compound & space group & experiment & functional & volume [Å³ per atom] \\
\hline
L21 SnCuRh2 & - & volume 14.51 Å³/atom (diffraction) & GGA-PBE & 15.0 \\
PbBa3Br8 & I4/mmm, tetragonal & - & r²SCAN & 37.1 \\
ThBiTe2 & C2/m, monoclinic & - & r2SCAN+rVV10 & 35.9 \\
rhenium(IV) chloride & I4/mmm, tetragonal & - & r2SCAN+rVV10 & 23.1 \\
LaYOs4Si4 & P4/nmm & - & r²SCAN & 17.3 \\
PdSi2O6 & C2/m, monoclinic & - & r2SCAN+rVV10 & 12.1 \\
PdPb2F6 & Cmce, orthorhombic & - & r2SCAN+rVV10 & 16.0 \\
Ru2Y3Si3 & Cmcm, orthorhombic & - & r²SCAN & 19.3 \\
Cs2PtAs2 & Cmme & - & r²SCAN & 36.8 \\
NaBeAs & P4/nmm & NaBeAs (P63/mmc): volume 18.85 Å³/atom (diffraction) & r²SCAN & 17.2 \\
GaTaSc & P4/nmm, tetragonal & - & GGA-PBE & 19.6 \\
CuNaS & Pnma, orthorhombic & - & r²SCAN & 22.3 \\
LiBe2BO4 & Pmn21 & - & GGA-PBE & 7.2 \\
LaY3S4 & I4/mmm & - & r²SCAN & 22.3 \\
U2VO11P & I-4m2, tetragonal & - & GGA-PBEsol & 19.5 \\
RbICl & C2/m, monoclinic & - & GGA-PBE & 65.0 \\
ZnNi3O4 & Pm-3m & - & r²SCAN & 9.2 \\
Be2Ba2SbAs3 & Imm2, orthorhombic & - & GGA-PBE & 24.4 \\
U2Pu3Nb2O12 & C2/m & - & r²SCAN & 14.5 \\
FeCuLi2O4 & I-4m2, tetragonal & - & r²SCAN & 8.6 \\
V4NiZnB4 & Pmm2 & - & r²SCAN & 9.6 \\
Li3Ti4O9 & Amm2 & - & GGA-PBEsol & 10.1 \\
BiSn2Ga2Na3 & Cmcm, orthorhombic & - & r2SCAN+rVV10 & 26.0 \\
Pt3TmB & I4mm, tetragonal & - & GGA-PBE & 15.9 \\